At the MS2 level, yuanjiangite (AuSn) shows a DOS near E_F (about ±0.2 eV) of 0.325 states/eV per atom and an average band velocity magnitude at E_F of 11.55 10⁵ m/s. According to MEAM (force field), C14 Laves phase NbFe2 (space group No. 194) (+1% biaxial strain parallel to (0001)) has an E(ε) − E(0) of 2.140 meV/atom and a mean biaxial stress (tension positive) of 2.468 GPa. According to r2SCAN meta-GGA, Ta3Mn3Sb2 (space group Pmm2) (+2.4% biaxial strain in the (010) plane) has a net magnetic moment μ of 1.08 μB per atom. According to DFT (PBEsol), Zn4SeS3 (space group No. 215) (P = 15 GPa) has a calculated direct band gap of 2.180 eV. According to SevenNet-l3i5 (machine-learned potential), ZrSiC2 (space group No. 160) has a formation energy per atom of 0.08 eV per atom. At the DFT (PBEsol) level, PtCo3SnS2 (space group No. 166) shows a largest atomic spin magnetic moment of 0.781 μB. At the DFT (PBEsol) level, GeSiO4 (space group I41md) (+1% biaxial strain in the (001) plane) shows a lattice parameter a of 6.157 Å, a lattice parameter c of 5.546 Å, a density of 5.204 g cm⁻³, a mean NN distance of 1.789 Å, a minimum first-shell coordination distance d_min of Ge of 1.868 Å and a longest Ge bond length in the first coordination shell of 1.903 Å. According to PET-OMat-S (machine-learned potential), β-WSi2 ((0001) in-plane biaxial strain of -3.6%, no out-of-plane cell relaxation) has an E(ε) − E(0) of 61.18 meV/atom and a mean biaxial stress (tension positive) of -22.40 GPa. At the DFT (PBEsol) level, ZrGeSi2O8 (space group C2/m) (at 4 GPa) shows an average electron effective mass of 0.89 m_e. At the PET-MAD-S 1.6+D3(BJ) (machine-learned potential) level, Rb2TaNbS6 (space group No. 225) (remark: without LO-TO splitting) shows a highest optical phonon frequency at Γ of 464 cm-1. According to r2SCAN meta-GGA, GeSi7 (space group No. 6) has a lowest q = 0 optical phonon frequency ν_opt (minus sign if imaginary) of 90.52 cm-1. At the DFT (PBE) level, rock-salt KCl (space group Fm-3m) shows a cell volume per atom of 32.5 Å^3/atom. Experiment gives it a volume of 31.08 Å³/atom (298 K, diffraction).